{"formula": "tetragonal MnMg3Te4", "sg": "P-4m2, no. 115", "case": "+2.25% (001) biaxial strain, out-of-plane dimension fixed", "xc": "GGA-PBE", "mean NN distance [angstrom]": 2.824, "shortest Mg–neighbor distance in the first coordination shell [angstrom]": 2.854, "longest Mg–X distance (X = first-shell neighbor) [angstrom]": 2.860}
{"formula": "monoclinic ordered InP0.5Sb0.5", "sg": "Cm, no. 8", "xc": "GGA-PBE", "N(E) within ~0.2 eV of EF [states/eV per atom]": 0.412}
{"formula": "fcc nickel", "xc": "SCAN", "N(E) within ~0.2 eV of EF [states/eV per atom]": 1.104, "⟨vF⟩ [10⁵ m/s]": 3.852, "DOS spin polarization near EF [%]": -75.29, "highest spin magnetic moment among all atomic sites [μ_B]": 0.882, "experiment": "ordered moment 0.62 μB (for Ni, neutron scattering)"}
{"formula": "Heusler SnRh2Mn", "xc": "WC", "net spin moment [μ_B/atom]": 1.18, "experiment": "saturation moment per atom 0.775 μB (Heusler, 5 K)"}
{"formula": "rhombohedral AlSc2N3", "sg": "R3, no. 146", "xc": "GGA-PBE", "reciprocal of the direction-averaged inverse hole effective mass [m₀]": 0.540, "isotropic shear modulus μ (Hill approximation) [GPa]": 60.04, "Hill-averaged Young's modulus [GPa]": 158.0, "elastic stiffness c11 [GPa]": 247.8, "elastic stiffness c12 [GPa]": 158.7}
{"formula": "cubic CdFeCs2Si6N6", "sg": "Fm-3m, no. 225", "xc": "MACE-MPA-0 (machine-learned potential)", "volume [Å3/atom]": 29.4}
{"formula": "cubic NbYCd2O6", "sg": "Fm-3m, no. 225", "xc": "SevenNet-l3i5 (machine-learned potential)", "formation enthalpy [eV/atom]": -1.86}
{"formula": "VHfS4", "case": "two-dimensional crystal", "xc": "HSE", "calculated band-gap energy [eV]": 0.00}
{"formula": "tetragonal TaVO4", "sg": "I41md, no. 109", "case": "biaxial ε∥ = -1%, (001) plane", "xc": "GGA-PBEsol", "net spin moment [μ_B/atom]": 0.33}
{"formula": "orthorhombic In3PAs2", "sg": "Pmm2, no. 25", "case": "biaxial ε∥ = +1%, (001) plane", "xc": "HSE", "calculated smallest valence-to-conduction band gap at the same k-point [eV]": 0.565, "experiment": "unstrained In3PAs2 (alloy, F-43m): band gap 0.7 eV (0 K, transmission edge and photoluminescence)"}
{"formula": "cubic calcium stannate", "sg": "Pm-3m, no. 221", "case": "lattice fixed to that of CaTiO3", "xc": "GGA-PBEsol", "me* [m₀]": 0.28}
{"formula": "monoclinic Sn3GeSi2N8", "sg": "Pm, no. 6", "xc": "GGA-PBE", "volume [Å3/atom]": 14.0}
{"formula": "tetragonal Al2InP3", "sg": "I-4m2, no. 119", "case": "lattice fixed to that of InAl2As3", "xc": "PET-OMAD-S (machine-learned potential)", "elastic stiffness c44 [GPa]": 43.11, "Poisson's ratio (Hill)": 0.198, "longitudinal sound speed in the polycrystalline material [km/s]": 5.641, "vt (polycrystal) [km/s]": 3.464, "Debye characteristic temperature from elastic data [K]": 391.6}
{"formula": "orthorhombic Sn2Au2CuAg", "sg": "Immm, no. 71", "case": "biaxial ε∥ = +2%, (010) plane", "xc": "GGA-PBE", "cell length a [angstrom]": 4.108, "b-axis length [angstrom]": 4.161, "c [angstrom]": 14.12, "mass density [g/cm^3]": 11.04, "mean NN distance [angstrom]": 2.815, "shortest Sn–neighbor distance in the first coordination shell [angstrom]": 2.826}
{"formula": "trigonal ordered Mg0.25Zn0.75O", "sg": "P3m1, no. 156", "case": "+2.4% (0001) biaxial strain, out-of-plane dimension fixed", "xc": "PBE0+D3(BJ)", "calculated smallest valence-to-conduction band gap at the same k-point [eV]": 3.426, "experiment": "Mg0.25Zn0.75O (alloy, P63mc): band gap 3.83 eV (film, optical absorption)"}
{"formula": "rhombohedral ordered Sc0.75Al0.25N", "sg": "R-3m, no. 166", "xc": "PET-MAD-S 1.6 (machine-learned potential)", "isotropic shear modulus μ (Hill approximation) [GPa]": 163.2, "Hill-averaged Young's modulus [GPa]": 389.4, "elastic stiffness c11 [GPa]": 438.0, "elastic stiffness c12 [GPa]": 111.3, "elastic stiffness c13 [GPa]": 84.13, "elastic stiffness c33 [GPa]": 469.0}